[SCAN] TiTa3Nb2C3 [Cm], +2% biaxial strain in the (001) plane: computed band gap = 0.00 eV
[GW (G0W0@LDA)] Mo1 S3 Se1 W1 [#156], (0001) in-plane biaxial strain of +1.6%, no out-of-plane cell relaxation (remark: doubtful): computed band gap = 0.93 eV
[GW (G0W0@PBEsol)] C1 Sn1 [#186]: computed band gap = 1.41 eV
[HSE06@PBE] rock-salt KCl [Fm-3m], at 1 GPa: computed band gap = 6.64 eV [observed: KCl (rocksalt, Fm-3m) at ambient pressure: band gap 8.4 eV]
[HSEsol] ScAlN2 [P4/mmm]: computed band gap = 1.73 eV
[GGA-PBE] H2 Sr1 [#225]: computed band gap = 0.93 eV
[HSE06@PBE] B1 N1 O4 [#4], at p = 15 GPa: computed band gap = 8.48 eV
[PBEsol+D3(BJ)] hexagonal InN, +0.8% strain applied along the [0001] axis: computed band gap = 0.00 eV [observed: unstrained InN (P63mc): band gap 0.7 eV (300 K, direct)]
[HSE06@PBE] MgCdHgSe3 [P3m1], -1.6% biaxial strain in the (11-20) plane: computed band gap = 1.02 eV
[r2SCAN meta-GGA] Cu15Al4 [P4/mmm], -3% biaxial strain in the (001) plane: computed band gap = 0.00 eV
[GGA-PBEsol] Ge1 O4 Sn1 [#30], (001)-plane biaxial strain: -3%: computed band gap = 1.68 eV
[vdW-DF-cx] Cd1 Hg1 Se2 [#115], at p = 4 GPa: computed band gap = 0.00 eV
[HSE06 hybrid DFT] Se1 Te1 Ti1, two-dimensional structure: computed band gap = 0.96 eV
[r2SCAN meta-GGA] S3 Se1 Sn1 Ta1, two-dimensional structure, isotropic in-plane strain of -1%: computed band gap = 0.00 eV
[PBEsol0] Br2 Cr1 [#12], at p = 1.5 GPa (remark: not the ground state): computed band gap = 3.15 eV
[HSE06@PBE] Al1 Ga3 O6 [#8], applied [100]–[010] shear of +2.25%: computed band gap = 4.48 eV [observed: Al0.5Ga1.5O3 (alloy, monoclinic beta, C2/m): band gap 5.15 eV (film, XPS energy loss onset)]
[HSE06@PBE] Li1 S3 Ta1 [#161]: computed band gap = 1.86 eV
[HSE06@PBE] wurtzite GaP, (0001)-plane biaxial strain: -0.75%: computed band gap = 2.12 eV [observed: GaP (P63mc): band gap 2.19 eV (nanostructure, film, 10 K, photoluminescence excitation)]
[revPBE+D3(BJ)] Al1 Ga4 P5 [#44]: computed band gap = 1.72 eV
[PBE+D4] trigonal Te [#152]: computed band gap = 0.00 eV [observed: band gap 0.33 eV (bulk)]
[revPBE+D3(BJ)] Bi3SbTe6, sheet: computed band gap = 0.90 eV
[GW (G0W0@PBE)] zinc-blende AlP, at the lattice parameters of GaP: computed band gap = 2.38 eV [observed: unstrained AlP (zincblende, F-43m): band gap 2.4 eV (indirect)]
[DFT-LDA] Cu10 Hf1 Sr1 [#191], (101̄0)-plane biaxial strain: +0.75%: computed band gap = 0.00 eV
[RPBE] S4 Se2 V1 W2, two-dimensional structure: computed band gap = 0.00 eV
[HSEsol] Al1 In2 N4 Sc1 [#156]: computed band gap = 1.82 eV
[GGA-PBE] 1T-HfS₂ [#164], (0001)-plane biaxial strain: +3%: computed band gap = 1.00 eV [observed: unstrained HfS2 (P-3m1): band gap 2.0 eV (indirect)]
[PBE+D3] Ca2 S1 Se1 [#187]: computed band gap = 2.75 eV
[WC] wurtzite CdSe: computed band gap = 0.51 eV [observed: band gap 1.74 eV (hexagonal)]
[BLYP] Hf1 O9 Pb3 Zr2 [#65]: computed band gap = 2.30 eV
[PBE0@PBE] Ge3 O8 Si1 [#71]: computed band gap = 4.93 eV
[DFT-LDA] B2NP [P-3m1], at 3 GPa: computed band gap = 0.00 eV
[GGA-PBE] Li2CO3 [C2/m]: computed band gap = 4.43 eV [observed: Li2CO3 (C2/c): optical gap 7.5 eV (roughly, between 7.1 and 7.6 eV by the onset's assumed shape, at 295 K, by reflection electron energy loss spectroscopy)]